Computed values

According to r2SCAN meta-GGA, HfTi3S8 (R-3m) (remark: doubtful: the cell and its end members may not have kept one structure) has an energy relative to the composition-weighted average of TiS2 and HfS2 in their Fd-3m forms of 8.301 meV/atom. At the DFT (PBEsol) level, Mg3Zr (P4/mmm, #123) shows a mean atomic volume of 21.8 Å^3/atom. According to r2SCAN+D3(BJ)-ATM, RbScC2O6 (R-3, #148) has an average electronic part of the relative permittivity of 2.762, a polarization-averaged long-wavelength refractive index of 1.662 and a Δn (n_e − n_o) of -0.246. According to GW (G₀W₀@HSE06), Ga4Sn2TeS (I-4, #82) has a computed band-gap energy of 0.79 eV. According to optB88-vdW, InGa3As2Sb2 (R3m, #160) has a computed band-gap energy of 0.00 eV. According to DFT (PBEsol), NaAlSnO4 (I-4, #82) (remark: without LO-TO splitting) has a highest-frequency Γ mode without LO–TO splitting of 782 1/cm. At the MACE-MPA-0 (machine-learned potential) level, CdZnS2 (R3m, #160) (-1.6% uniaxial strain parallel to [0001]) shows a mean atomic volume of 23.0 Å^3/atom. According to r2SCAN meta-GGA, TiCu3 (Fm-3m, #225) (same cell size and shape as VCu3) has a mean NN distance of 2.491 Å and a Ti-site bond length averaged over the 8 nearest neighbours of 2.491 Å. At the rSCAN level, Ba3InO (Pm-3m, #221) (biaxially strained by +2% in the (001) plane) shows a mean density of states in a window of roughly ±0.2 eV centred on E_F of 0.920 states/eV per atom. At the r2SCAN meta-GGA level, V2NbMo (P4/mmm, #123) shows a mean density of states in a window of roughly ±0.2 eV centred on E_F of 1.308 states/eV per atom and an average band velocity magnitude at E_F of 4.076 10⁵ m/s. At the SOGGA level, NaAgAlF6 (C2, #5) shows a mean density of states in a window of roughly ±0.2 eV centred on E_F of 0.837 states/eV per atom. According to PET-MAD-S 1.6+D3(BJ) (machine-learned potential), CaThI6 (C2/m, #12) has a bulk modulus B_0 of 11 GPa. According to SevenNet-0 (machine-learned potential), MnRu3Ga2 (P-3m1, #164) has a Hill shear modulus of 46.91 GPa, an E_VRH of 130.2 GPa, an elastic constant C11 of 273.9 GPa, an elastic constant C12 of 166.4 GPa, an elastic constant C13 of 148.9 GPa and an elastic constant C33 of 267.2 GPa. At the DFT (PBEsol) level, RbCsMgCl4 (I4mm, #107) shows a Hill shear modulus of 9.98 GPa, an E_VRH of 25.88 GPa, an elastic constant C11 of 42.17 GPa, an elastic constant C12 of 11.11 GPa and an elastic constant C13 of 11.55 GPa. At the PET-OMat-S (machine-learned potential) level, Mn3Ni (Pm-3m) shows an E_form of -0.06 eV atom⁻¹. At the rVV10 level, ReWS3Se (P3m1, #156) shows a computed band-gap energy of 0.00 eV. According to DFT (PBEsol), CuInTe2 (copper indium telluride) (I-42d, #122) (-1% uniaxial strain parallel to [100]) has a mean atomic volume of 29.5 Å^3/atom. Experimentally, unstrained CuInTe2 (I-42d) has a volume of 29.33 Å³/atom (diffraction). According to PET-OMat-S (machine-learned potential), InAl2PAs2 (Immm, #71) has a Hill shear modulus of 36.53 GPa, an E_VRH of 94.26 GPa, an isotropic Poisson ratio (VRH) of 0.290, a longitudinal wave speed c_L in a polycrystal of 4.985 km/s, an aggregate shear-wave velocity V_S of 2.710 km/s and a θ_D^el of 334.7 K. At the HSE06 hybrid DFT level, NaLi2F3 (I4/mmm, #139) shows a mean atomic volume of 10.6 Å^3/atom. At the r2SCAN+rVV10 level, Ge6SSeTe4 (P3m1) shows an E_form of -0.08 eV atom⁻¹. At the PET-MAD-S 1.6 (machine-learned potential) level, GaAl3PSb3 (R3m, #160) shows an elastic constant C44 of 27.53 GPa, an isotropic Poisson ratio (VRH) of 0.265, a H_V (empirical estimate) of 4.522 GPa, a longitudinal wave speed c_L in a polycrystal of 4.738 km/s, an aggregate shear-wave velocity V_S of 2.678 km/s and a θ_D^el of 294.9 K. According to r2SCAN meta-GGA, InGa2Al2As5 (I-4m2, #119) (+3% uniaxial strain parallel to [110]) has a mean atomic volume of 24.2 Å^3/atom. According to PET-MAD-S 1.6 (machine-learned potential), Au2Cu3In (P-62m, #189) has a mean atomic volume of 15.4 Å^3/atom. At the PBEsol+U level, K2VMnF6 (Fm-3m, #225) shows a mean atomic volume of 14.5 Å^3/atom. At the MACE-MPA-0 (machine-learned potential) level, HfWO5 (Amm2, #38) shows a mean atomic volume of 14.7 Å^3/atom. At the HSE06 hybrid DFT level, Cd3ZnS4 (R3m, #160) shows a computed band-gap energy of 2.24 eV. At the r2SCAN meta-GGA level, CaF2 (Fm-3m) (-1.5% uniaxial strain along [111]) (remark: without LO-TO splitting) shows a highest-frequency Γ mode without LO–TO splitting of 337 1/cm. As measured, unstrained CaF2 (fluorite, Fm-3m) has a highest zone-centre phonon of 323 cm⁻¹ (single crystal, 300 K, Raman spectroscopy). According to PET-OMAD-S (machine-learned potential), Ga3BNSb3 (Amm2) (remark: without LO-TO splitting) has a highest-frequency Γ mode without LO–TO splitting of 605 1/cm. According to DFT-LDA, Ti3S5Se (R3, #146) has an E_form of -1.43 eV atom⁻¹. At the DFT (PBEsol) level, PdAuAgIn (P42/mmc, #131) (remark: without LO-TO splitting) shows a highest-frequency Γ mode without LO–TO splitting of 172 1/cm. According to PBEsol+DMFT, La2Ni2ON3 (Fmmm) has a computed band-gap energy of 0.00 eV. At the r2SCAN+rVV10 level, La2CoSn (R3m, #160) shows a mean atomic volume of 24.7 Å^3/atom.